Benchmark for CsRe6Se8I3 (P21/c)

Volume. Calculations give 28.33 Å³/atom with r2SCAN+rVV10. Measurements give 28.14 Å³/atom (diffraction).